Computed values

* MgZnSe2 (R3m): GGA-PBE formation enthalpy -0.97 eV atom⁻¹
* WMoS2Te2, sheet: HSE06@PBE (remark: doubtful) VBM depth below vacuum 5.95 eV
* SiSn (No. 156): LDA (remark: doubtful) N(E) within ~0.4 eV of EF 0.165 states/eV per atom
* Si8C7Ge (Pm), Ga substituting for Si (site 1 of 8), 1 in 16: GGA-PBE substitutional energy -0.23 eV
* TiSn2GeO8 (P-1): rigid-ion Morse (force field) energy relative to the composition-weighted average of Sn₃GeO₈ and Ti₃GeO₈ in their C2/m forms 0.025 meV atom⁻¹
* Ta2VW3 (Cmmm), (010) surface, 9.0 Å film: GGA-PBEsol mean nearest-neighbour distance 2.674 Å, film thickness t from the outermost nuclear positions 6.882 Å, closest atom–atom distance 2.595 Å
* InGaAl₂P₄ (No. 160), (112̄0)-oriented surface, 5.9 Å thick: PET-OMAD-S (machine-learned potential) specific surface energy 0.91 J m⁻²
* Cd₅SeTe₄ (No. 160), (112̄0)-oriented surface, 4.5 Å thick: GGA-PBEsol electron affinity χ 3.50 eV
* PtSSe (No. 156), two-dimensional (2D) nanosheet, 5L: rev-vdW-DF2 (remark: doubtful) work function Φ 4.61 eV
* CaZn₂Sb₂ (No. 164): GGA-PBE lattice parameter along the a axis 4.495 Å, lattice parameter c 7.477 Å, ρ_calc 5.260 g/cm^3, mean nearest-neighbour distance 2.822 Å, closest atom–atom distance 2.721 Å; vs measured: a = 4.434, c = 7.449 Å (trigonal CaAl2Si2 type, 173 K, single crystal x-ray diffraction)
* AgTe₃ (No. 229): r²SCAN+D4 (remark: doubtful) N(E) within ~0.4 eV of EF 0.478 states/eV per atom
* SnCSi₄ (No. 8): LAK N(E) within ~0.4 eV of EF 0.126 states/eV per atom